First-principles data

## hexagonal RbVBr3 [P6_3/mmc, no. 194]
PBE results
atomic volume: 32.3 A^3/atom
experiment: volume = 29.85 Å³/atom (diffraction)

## monoclinic Cd4SeTe3 [Pm, no. 6]
LDA results
atomic volume: 32.0 A^3/atom

## tetragonal Co2Fe2Ni [I4mm, no. 107]
PET-OMat-S (machine-learned potential) results
atomic volume: 11.2 A^3/atom

## trigonal Cd2Zn2S3Se [P3m1, no. 156]
PBEsol results
atomic volume: 22.7 A^3/atom

## TiWCo6 [P4/mmm], +0.75% biaxial strain in the (001) plane
PBE results
atomic volume: 11.6 A^3/atom

## cubic Si [Ia-3, no. 206]
vdW-DF2 results
atomic volume: 20.2 A^3/atom
experiment: volume = 18.26 Å³/atom (diffraction)

## trigonal CuSb2GaTe5 [P3m1, no. 156], ε_biax = +2.4% in the (0001) plane
PBE+D3(BJ) results
atomic volume: 27.3 A^3/atom

## HgBiO2 [P63/mmc], at 6 GPa
PBE results
atomic volume: 18.7 A^3/atom